{"compound": "cubic K2TeBr6", "space_group": "Fm-3m", "measured": "a = 10.746 Å (diffraction)", "method": "r2SCAN", "D_calc [g cm⁻³]": 3.655, "nearest-neighbor distance averaged over all atoms [Å]": 2.951, "unit-cell edge length a [Å]": 10.76, "mean distance between the tellurium site and the 6 closest atoms [Å]": 2.707}